First-principles data

When Fe2B2O5 in #2 is calculated with rVV10, the mean atomic volume is 9.9 Å³ per atom.

We ran HSE06+D3 on zinc-blende HgSe and found that its Debye temperature θ_D is 148 K. As measured, HgSe (F-43m) has a Debye temperature of 152 K (zinc blende, from elastic constants).

When Cs2In2(Te4O10)(TeO3)2 in P-1 (on the r2SCAN structure) is calculated with r2SCAN0, the theoretical energy band gap is 5.36 eV.

We ran optB86b-vdW on Bi2Ca in #63 and found that its cell length a is 4.735 Å, its lattice parameter b is 17.000 Å and its unit-cell edge length c is 4.536 Å. In the lab, Bi2Ca (Cmcm) shows a = 4.696, b = 17.081, c = 4.611 Å (orthorhombic ZrSi2 type, 300 K, powder XRD, on the paper's own axes).

When Cr2Ca3Si3O12 garnet is calculated with r2SCAN+D4, the C33 is 316 GPa, the C44 is 87.1 GPa and the C66 is 87.1 GPa. Experiment gives it a C44 of 84 GPa (uvarovite, garnet, single crystal, 298 K).

We ran r2SCAN0 on TiEuO3 in #221 and found that its spin contribution to the Eu magnetic moment is 6.85 μ_B.

We ran revTPSS on rock-salt BaO in Fm-3m and found that its E_f is -2.57 eV/atom. In the lab, it shows a formation enthalpy of -133.4 kcal/mol (rock-salt, 298 K).

When inverse spinel Fe2MgO4 in #74 is calculated with PBE0, the net spin moment is 0.00 μB/atom. Experimentally, Fe2MgO4 (spinel, Fd-3m) has a saturation moment per atom of 0.157 μB (extrapolated to 0 K).

We ran revTPSS on α-Fe2O3 and found that its bulk modulus K is 187 GPa. In experiments on Fe2O3 (R-3c), the bulk modulus is 206.6 GPa (adiabatic).

We ran optB88-vdW on tetragonal Mn2B in #140 and found that its cell length a is 5.062 Å and its unit-cell edge length c is 4.143 Å. When it is measured, a = 5.148, c = 4.208 Å (CuAl2 type, X-ray diffraction).

We ran AM05 on palmierite-type Sr3P2O8 and found that its cell length a is 5.395 Å and its unit-cell edge length c is 19.805 Å. In experiments on it, a = 5.388, c = 19.786 Å (palmierite).

We ran vdW-DF-cx on rock-salt YbS in #225 and found that its bulk modulus K is 70 GPa. When it is measured, the bulk modulus is 72 GPa (powder, high-pressure X-ray diffraction).